First-principles data

| Compound | Symmetry | System | Method | Result | lab value |
|---|---|---|---|---|---|
| Cs3RbTe2O8 | #164 | - | r²SCAN shifted to the HSE06 gap | n(E ⊥ c) at 589 nm 1.67; refractive index n_c at 589 nm 1.71 | - |
| Ba4Pt3Zn | Pmm2 | - | DFT-r2SCAN | volume-normalized absorption cross section of a small nanosphere in water (400–700 nm) 17 μm²/μm³; volume-normalized absorption cross section of a small nanosphere in water (700–1350 nm) 7.3 μm²/μm³ | - |
| lanthanum yttrium phosphide (La2YP3) | #139 | - | r²SCAN+rVV10 | La 5d PDOS per atom integrated over occupied states 2.0; La 4f PDOS per atom integrated over occupied states 0.2; centre of gravity of the occupied La 4f states with respect to the Fermi energy -1.26 eV; Y 4d PDOS per atom integrated over occupied states 1.8; P 3p PDOS per atom integrated over occupied states 4.0; centre of gravity of the occupied P 3p states with respect to the Fermi energy -1.69 eV | - |
| intermetallic Ni3Ru2Pt4 | #12 | - | DFT-r2SCAN | maximum ρλ over the transport axes 14.6 ×10⁻¹⁶ Ω m²; degree of spin polarization of the current 2 % | - |
| lithium lanthanum yttrium selenide (Li3LaY2Se6) | #12 | - | DFT-r2SCAN | E_above_hull 16 meV per atom; cohesion energy 4.63 eV atom⁻¹; mass density 4.64 g/cm³ | - |
| manganese iron phosphide (MnFeP2) | #26 | - | DFT-r2SCAN | elastic shear modulus 128 GPa; Young's modulus of elasticity 298 GPa; Poisson's ratio 0.16; mass density 6.06 g/cm³; bulk modulus under hydrostatic loading 146 GPa; Ranganathan–Ostoja-Starzewski anisotropy index 0.21 | - |
| francium rubidium bismuth fluoride (Fr2RbBiF6) | #14 | - | DFT-r2SCAN | F 2p PDOS per atom integrated over occupied states 5.7; barycentre of the filled part of the F 2p band referenced to the valence band edge E_v -2.49 eV | - |
| potassium bismuth aluminum oxide (K2Bi2Al2O7) | #164 | - | DFT-r2SCAN | atomic volume 18 Å^3/atom | - |
| MgCo8 | I4/mmm | - | DFT-r2SCAN | volume scaling exponent of the magnetic moment 0.39; bulk modulus under hydrostatic loading 175 GPa | - |
| potassium vanadium bromide (K2VBr6) | #12 | - | r²SCAN+U+rVV10 shifted to the HSE06 gap | principal refractive index at 589 nm (axis inclined 5° to c) 1.87; index of refraction at 589 nm approximately perpendicular to the bc-plane 2.59; refractive index for 589 nm light polarised parallel to the b-axis 2.59 | - |
| Eu2SiTe2S2 | #11 | - | r²SCAN+rVV10 | enthalpy of formation -1.5 eV atom⁻¹ | - |
| intermetallic Rh6Ga5 | #71 | - | DFT-r2SCAN | atomic volume 14 Å^3/atom | - |
| CoSbS3 | #62 | - | DFT-r2SCAN | effective mass of electrons 1.00 m_0 | - |
| rubidium silver hafnium telluride (RbAgHfTe3) | #11 | - | r²SCAN+rVV10 | atomic volume 32 Å^3/atom | volume 31.51 Å³/atom (diffraction) |
| Na2Al2SiS6 | #9 | - | DFT-r2SCAN | average Bader charge of Na 0.87 e; average Bader charge of Al 2.35 e; average Bader charge of Si 2.72 e; average Bader charge of S -1.53 e | - |
| intermetallic Y3Ir2In4 | #174 | 193Ir nuclear gamma resonance (NGR) spectrum | DFT-r2SCAN | average isomer shift relative to Ir metal 0.74 mm/s | - |
| francium rubidium hydride (Fr5RbH6) | #12 | - | r²SCAN+rVV10 | splitting of the top two valence bands 0.28 eV | - |
| SrMnIrP2 | I-4m2 | - | DFT-r2SCAN | unscreened plasma frequency 1.82 eV; rms band velocity at the Fermi level 3.03 ×10⁵ m/s; product of electrical resistivity ρ and carrier mean free path λ 48.9 ×10⁻¹⁶ Ω m²; smallest principal plasma frequency 1.77 eV; plasma frequency along the direction where it is highest 1.84 eV; ρλ product along the best axis 43.9 ×10⁻¹⁶ Ω m² | - |
| K2Sb2(SO4)F6 | P21/c | - | r²SCAN with spin–orbit coupling | energy separation of the spin-split valence bands 0.00 meV; k-linear spin-splitting coefficient of the valence band 0.00 eV Å; CB spin splitting 0.00 meV; conduction band spin splitting parameter α_c 0.00 eV Å | - |
| C14 WBe2 | P63/mmc | - | DFT-r2SCAN | interband contribution to ε_2 at 0.5 eV 45; interband contribution to ε_2 at 0.75 eV 37; interband contribution to ε_2 at 1 eV 29; interband contribution to ε_2 at 1.25 eV 28; interband contribution to ε_2 at 1.5 eV 34; interband contribution to ε_2 at 2 eV 28 | - |
| intermetallic Mg3CuAu2 | #65 | - | DFT-r2SCAN | interband contribution to ε_2 at 3 eV 3.4; interband contribution to ε_2 at 5 eV 3.1 | - |
| C17H12FN3OS2 | #2 | - | r²SCAN with spin–orbit coupling | energy separation of the spin-split valence bands 0.00 meV; k-linear spin-splitting coefficient of the valence band 0.00 eV Å; CB spin splitting 0.00 meV; conduction band spin splitting parameter α_c 0.00 eV Å | - |
| K4MgPu3O12 | Im-3m | - | DFT-HSE06 | calculated VBM–CBM gap 2.1 eV | - |
| Mo3PdPtN | P213 | - | DFT-r2SCAN | colour parameter L* 84; CIELAB a* 0.00; CIELAB b* 1; C*_ab 1 | - |